Q: What does TASK give for NiC₂N₂SeS (Cm) (+3% [010] uniaxial strain)?
A: The magnetic moment is 0.3 μB/atom.

Q: What does HISS give for Ca₂VO₃ (Immm) (+1.6% [010] uniaxial strain)?
A: The magnetic moment is 0.0 μB/atom.

Q: What does TM give for CrFe₂ScN (P4/mmm) (same cell size and shape as MoFe₂ScN)?
A: The magnetic moment is 0.3 μB/atom.

Q: What does AM05 give for Nb₂Rh₂BiSb (P4̄m2)?
A: The magnetic moment is 0.0 μB/atom.

Q: What does DSH give for In₂MnZnF₆ (Fm3̄m)?
A: The magnetic moment is 0.5 μB/atom.

Q: What does vdW-DF-C09 give for Mg₂NiPd (Fm3̄m) (same cell size and shape as Mg₂NiCu)?
A: The magnetic moment is 0.0 μB/atom.

Task: estimate the r2SCAN+rVV10 result for SrCaIr₂Fe₂Sn₄ (C222) (remark: not the ground state).
Answer: magnetic moment 0.6 μB/atom

Task: estimate the DFT-r2SCAN result for MnCr₂S₄ (P1̄) (remark: doubtful).
Answer: magnetic moment 0.0 μB/atom
When MnCr2S4 (Fd-3m) is measured, the saturation moment per atom is 0.1857 μB (powder, 4.2 K, magnetisation).

Task: estimate the PBEsol+SOC result for MnPt₂Ni₂ (C2/m).
Answer: magnetic moment 1.0 μB/atom

Q: What does DFT-r2SCAN give for HfCo₂In (Immm)?
A: The magnetic moment is 0.3 μB/atom.

Task: estimate the DFT-r2SCAN result for Zr2VN3 (C2/m).
Answer: magnetic moment 0.4 μB/atom

Task: estimate the DFT-HSE06 result for EuVNiAs₂ (I4̄m2).
Answer: magnetic moment 1.7 μB/atom